Cs₂KMoBrCl₅ (I4mm) by revTPSS (remark: doubtful: it includes the strain energy of another functional's geometry) -> enthalpy of formation -1.52 eV atom⁻¹
Sc3Zr2N4 (R-3m), (10-11) surface, 5.5 Å film by HSE06 -> vacuum work function 3.52 eV
CaPd6As4 (P-6m2), neutral Pd vacancy (11-fold site), 33-atom cell by HSE06 -> DOS within ~0.4 eV of EF 0.390 states/eV per atom
V₂CS₂ (P3̄m1), neutral vacant C site, 35-site supercell, all Δμ = 0 relative to the elemental phases by HSE06+D3(BJ) (remark: doubtful: it includes the strain energy of another functional's geometry) -> energy of formation 1.56 eV
In3GaTeSe3 (Cm), Br substituting for Te (next to 3 In), 1 in 6 by HSE06+D3(BJ) -> calculated widest band gap in the vicinity of the Fermi level 0.783 eV, calculated electronic gap between occupied and empty levels 0.000 eV
Rb2MnF5 (P4/mmm) by r2SCAN -> maximum atom-resolved spin moment 3.409 μB; vs measured: ordered moment = 3.3 μB (for Mn, give or take 0.1, by neutron diffraction, on a powder)
SrCu₂GeSe₄ (Ama2), Ga substitutional on Ge, 1/4 substitution by SG4 -> substitution energy E_sub -0.42 eV
AgCu₆ (R3̄), neutral vacant Cu site, 28 atoms/cell by r2SCAN -> DOS within ~0.4 eV of EF 0.297 states/eV per atom
(110) PdAu₂Sn₂Sb₂ surface (C2/m), 7.9 Å thick film by r2SCAN -> average nearest-neighbor distance 2.702 angstrom, distance between the top and bottom atomic planes of the slab 6.299 angstrom, shortest interatomic distance 2.678 angstrom
Mg2Zn4S5N (Pc), far pair by r2SCAN+D3(BJ) -> pair association energy (negative favors association) -0.257 eV
RuMn₃S₆ (R3̄) by PBEsol+DMFT (remark: not the ground state) -> largest long-lived d-shell local moment in the paramagnetic state 2.636 μB, largest equal-time local magnetic moment of any d shell 2.997 μB
CaLa₂Pd₂ (P4/mbm) by HSE06 -> DOS within ~0.4 eV of EF 0.708 states/eV per atom
SrCaAg₃ (Cmcm), Na substitutional on Ca, 1/6 substitution by PBEsol -> substitution energy E_sub 0.87 eV
MgTi (P4/nmm), (101) surface, 16.4 Å film by HSE06 -> vacuum work function 3.59 eV
(101̄0) AgCuNiSn surface (R3̄m), 3.8 Å thick film by HSE06 -> DOS within ~0.2 eV of EF 0.314 states/eV per atom
Ti₂WCuAl₈ (Amm2), Si substitutional on Al (next to 6 Al, 2 Cu, 2 Ti and 2 W), 1/24 substitution by r2SCAN -> lattice constant a 7.979 angstrom, b 3.856 angstrom, lattice parameter c 11.75 angstrom, average distance from the dopant site to its 12 nearest neighbors 2.758 angstrom, ΔV_atom/V_atom -0.481 %
Li₃As (lithium arsenide) (P6₃/mmc), neutral interstitial Li, 24 atoms/cell by TPSS (remark: doubtful) -> total spin moment per cell 0.259 μB, maximum atom-resolved spin moment 0.005 μB
(101̄0) MgZn₂O₃ surface (P3̄m1), 5.2 Å thick film by HSE06 -> calculated band gap 1.39 eV; vs measured: MgZn2O3 (alloy, P63mc): band gap = 3.99 eV (film, optical transmission)
NbGeAs (P4/nmm), (100) surface, 10.7 Å film by HSE06 (remark: doubtful: it includes the strain energy of another functional's geometry) -> surface energy γ 1.69 J/m2
(001) HfTa₂Nb₂C₅ surface (C2/m), 10.0 Å thick film by HSE06 -> calculated band gap 0.00 eV
BSe (boron monoselenide) (R3m), two-dimensional crystal, 1L by r2SCAN+D3(BJ) -> electron affinity (EA) 2.87 eV
Mg₂Ni₁₀As₃P (C2) by PET-OMat-S (machine-learned potential) -> volume per atom 13.2 Å³/atom
Sr₃AgIn, (001) slab, approximately 11 Å in thickness, {110}-oriented in the parent tetragonal frame, thallium in place of the outermost indium by PBEsol -> vacuum work function 2.92 eV
(112̄0) LaPd₂Ga surface (R3̄m), 8.8 Å thick film by WC -> DOS within ~0.2 eV of EF 0.665 states/eV per atom
MgZn3Ga2 (Immm), Sn substituting for Mg, 1 in 6 by PBEsol -> substitution energy E_sub 0.93 eV
Ni₄Al, (001) slab, ~7 Å thick, outermost Al replaced by In by HSE06 (remark: doubtful: the cells may be in different spin or electronic states, so their differences needn't come from the stated change) -> DOS within ~0.2 eV of EF 0.271 states/eV per atom, spin polarization P close to the Fermi level 14.93 %, maximum atom-resolved spin moment 0.859 μB
Cs₂Li₃I₅ (C2/m) by HSE06 -> calculated widest band gap in the vicinity of the Fermi level 4.855 eV, calculated electronic gap between occupied and empty levels 4.855 eV
Ba₂Bi₂Se₅ (P3̄m1), As substitutional on Se (next to 3 Bi), 1/20 substitution by SCAN (remark: doubtful: it includes the strain energy of another functional's geometry) -> substitution energy E_sub 1.58 eV
Mo3S2Se4 (Cm) by GFN1-xTB (tight binding) (remark: doubtful: it relaxed to a cell whose proportions differ from the given one's by over 8%) -> CBM effective mass 0.94 m0
YbAl2Ge2 (P-3m1), neutral Al interstitial, 30-atom cell, from the pure elements by r2SCAN+SOC (remark: doubtful: it includes the strain energy of another functional's geometry) -> energy of formation 2.07 eV
A15 Nb₃Pt (Pm3̄n), Ge substitutional on Nb, 1/24 substitution by r2SCAN -> DOS within ~0.4 eV of EF 0.917 states/eV per atom
MoWCl6Br2 (Imm2) by r2SCAN+rVV10 -> enthalpy of formation -1.07 eV atom⁻¹